Q: What does r2SCAN give for Sr2La2HgZnTl2 (P-4m2)?
A: The rigidity modulus is 23 GPa and the E is 59 GPa.

Task: estimate the r²SCAN+rVV10 result for Li4FeH6 (R-3c).
Answer: rigidity modulus 34 GPa and E 78 GPa

Q: What does r2SCAN give for Y3Ta3OsIr4PtSb6 (Pmm2)?
A: The rigidity modulus is 69 GPa and the E is 180 GPa.

Q: What does r²SCAN+U give for AlCrO3 (R3c)?
A: The rigidity modulus is 141 GPa and the E is 355 GPa.

Task: estimate the r²SCAN+rVV10 result for Ba2CaBi2 (I-42d).
Answer: rigidity modulus 15 GPa and E 37 GPa

Task: estimate the r2SCAN result for TiZnAl6 (P4/mmm).
Answer: rigidity modulus 43 GPa and E 112 GPa

Q: What does r2SCAN give for Y2ScCS2 (P63/mmc)?
A: The rigidity modulus is 72 GPa and the E is 176 GPa.

Task: estimate the r2SCAN result for MgWSiN4 (R3) (no spin).
Answer: rigidity modulus 56 GPa and E 149 GPa

Experiment gives MoN (P63mc) a shear modulus of 190 GPa (ultrasonic sound velocities).
Task: estimate the r2SCAN result for MoN (Pm-3m).
Answer: rigidity modulus 207 GPa and E 515 GPa

Q: What does r2SCAN give for BiCuS (P1)?
A: The rigidity modulus is 12 GPa and the E is 32 GPa.

Q: What does r²SCAN+U give for NaCuO2 (C2/m)?
A: The rigidity modulus is 38 GPa and the E is 97 GPa.

Task: estimate the r²SCAN+rVV10 result for Li2SnS3 (C2/m).
Answer: rigidity modulus 35 GPa and E 85 GPa

Q: What does r2SCAN give for CoRhAl6 (P-6m2)?
A: The rigidity modulus is 73 GPa and the E is 188 GPa.

Q: What does r2SCAN give for Co5Ir (P-62m)?
A: The rigidity modulus is 101 GPa and the E is 266 GPa.

Task: estimate the r2SCAN result for TiV3C4 (R-3m).
Answer: rigidity modulus 222 GPa and E 536 GPa

Task: estimate the r²SCAN+rVV10 result for In4Te5 (P-3m1).
Answer: rigidity modulus 16 GPa and E 42 GPa

Task: estimate the r2SCAN result for Ti2B2N (R-3m).
Answer: rigidity modulus 214 GPa and E 508 GPa

Task: estimate the PBEsol result for anti-rutile Ti2N.
Answer: rigidity modulus 127 GPa and E 320 GPa

Task: estimate the r2SCAN result for Cu2ZnP8 (P21/c).
Answer: rigidity modulus 48 GPa and E 120 GPa

Task: estimate the r2SCAN result for Sc4TaN5 (Immm).
Answer: rigidity modulus 184 GPa and E 440 GPa

Task: estimate the r²SCAN+U result for Pb8Ti8O23 (Pm).
Answer: rigidity modulus 37 GPa and E 93 GPa

Q: What does r2SCAN give for YAlB4 (Cmmm)?
A: The rigidity modulus is 159 GPa and the E is 368 GPa.

Task: estimate the r²SCAN+rVV10 result for PbGa2Te4 (I422).
Answer: rigidity modulus 16 GPa and E 41 GPa

Q: What does r2SCAN give for NbBeSi (P63/mmc)?
A: The rigidity modulus is 126 GPa and the E is 307 GPa.